formula & symmetry & functional & remark & atomic volume [A^3/atom] & measured \\
\hline
TiTaSi4 & F222, No. 22 & LDA & - & 14 & - \\
pyrite-type platinum diphosphide & - & PET-OMAD-S (machine-learned potential) & - & 15 & volume 15.40 Å³/atom (diffraction) \\
α-quartz SiO2 & P3221 & Vashishta (force field) & - & 13 & volume 12.55 Å³/atom (diffraction) \\
RuNiSi4 & P4/mmm & PBE & - & 14 & - \\
Ga5P2As3 & Imm2, No. 44 & PBEsol & - & 22 & - \\
Rb2FCl & Pma2, No. 28 & PET-MAD-S 1.6 (machine-learned potential) & - & 31 & - \\
Ta2NbW5C2N6 & I4mm, No. 107 & PET-OMAD-S (machine-learned potential) & doubtful: it relaxed to a cell whose proportions differ from the given one's by over 8% & 11 & - \\
RbKBa6 & P-6m2, No. 187 & RPBE & - & 62 & - \\
Cu2NiSn & Pmn21, No. 31 & MACE-MPA-0 (machine-learned potential) & - & 14 & Cu2NiSn (Fm-3m): volume 13.26 Å³/atom (diffraction) \\
RuCoGeSi & P21, No. 4 & SevenNet-l3i5 (machine-learned potential) & - & 13 & - \\
WC-type NbN & P-6m2 & PBE & - & 11 & volume 10.44 Å³/atom (diffraction) \\
SnSiGe2 & Fmm2 & PET-MAD-S 1.6 (machine-learned potential) & - & 26 & - \\
ZrGe2Si3N8 & C2/m & LDA & - & 10 & - \\
C54-titanium disilicide & - & PBEsol & - & 14 & volume 14.14 Å³/atom (diffraction) \\
YNbO4 (yttrium niobate) & P21, No. 4 & SevenNet-l3i5 (machine-learned potential) & - & 13 & YNbO4 (C2/c): volume 12.36 Å³/atom (diffraction) \\
TaNbC2 & P-6m2, No. 187 & PBE & - & 11 & - \\
cubic cesium silver indium chloride & - & PET-MAD-S 1.6 (machine-learned potential) & - & 29 & volume 28.68 Å³/atom (213 K, diffraction) \\
AuCuSn2 & Pnnm, No. 58 & PBEsol & - & 20 & - \\
CoB (cobalt monoboride) & Pnma, No. 62 & MACE-MPA-0 (machine-learned potential) & - & 8 & volume 7.86 Å³/atom (diffraction) \\
rocksalt cesium hydride & - & optB88-vdW & - & 32 & volume 32.40 Å³/atom (diffraction) \\
Mg2HgZn2Te5 & R3m, No. 160 & PET-OMat-S (machine-learned potential) & - & 33 & - \\
CaMg3H8 & Immm & r²SCAN & - & 11 & - \\
D03 FeCo3 & - & PBE & - & 11 & - \\
YGaAl2O6 & R3, No. 146 & r²SCAN & - & 10 & - \\